Calculated properties

PPdSr (space group I4$_1$md, tetragonal), -0.5% strain applied along the [100] axis
functional: MACE-MPA-0 (machine-learned potential)
volume: 22.0 Å³ per atom

BiGa3Te6 (space group R3m), on the lattice of BiSb3Te6
functional: r2SCAN+rVV10
mean distance to the nearest neighbour: 2.905 Å
mean distance from the Ga site to its 6 nearest neighbours: 2.945 Å

Ir$_2$Mg$_2$P (space group P4/mbm, tetragonal)
functional: r2SCAN+SOC
volume: 16.0 Å³ per atom

Ag$_2$CaCl$_6$Sr (space group R3, rhombohedral)
functional: vdW-DF3-opt2
formation energy: -1.80 eV per atom

Ge$_2$Se$_3$Sr (space group P-3m1, trigonal)
functional: hybrid DFT (HSE06)
computed band gap: 1.33 eV

Ga$_2$In$_3$N$_8$Sc$_3$ (space group P2/m, monoclinic), +1.2% biaxial strain parallel to (010)
functional: DFT (r2SCAN)
lowest optical phonon at the zone centre (negative if imaginary): -50.21 cm⁻¹
mean electronic relative permittivity: 8.604
long-wavelength refractive index (mean over directions): 2.933

rock-salt BaO (space group Fm-3m)
functional: DFT (r2SCAN)
lattice constant a: 5.542 Å
density: 5.982 g/cm³
mean distance to the nearest neighbour: 2.771 Å
mean distance from O to its 6 nearest neighbours: 2.771 Å
experiment: a = 5.54 Å (NaCl type), density 6.001 g/cm³ (rock salt, 296 K, X-ray density)

PdPtAgZn (space group I4/mmm)
functional: DFT (r2SCAN)
remark: without LO-TO splitting
highest zone-center phonon: 217 cm⁻¹

BrCa$_4$ClH$_6$ (space group C2/m, monoclinic)
functional: BEEF-vdW
volume: 15.2 Å³ per atom

Sc$_2$Te (space group I4/mmm, tetragonal), +3% (001) biaxial strain, out-of-plane dimension fixed
functional: r2SCAN+SOC
computed band gap: 0.00 eV

As$_2$Mg (space group I4$_1$22, tetragonal)
functional: DFT (r2SCAN)
mean lattice thermal conductivity at 300 K: 7.155 W/(m K)
lattice thermal conductivity across the c axis at 300 K: 6.144 W/(m K)
lattice thermal conductivity along the c axis at 300 K: 9.176 W/(m K)
mean lattice thermal conductivity at 300 K with a single isotope of each element: 7.220 W/(m K)

Ag$_2$GeLi (space group Fm-3m, cubic)
functional: DFT (r2SCAN)
volume: 16.1 Å³ per atom
experiment: volume 15.82 Å³/atom (diffraction)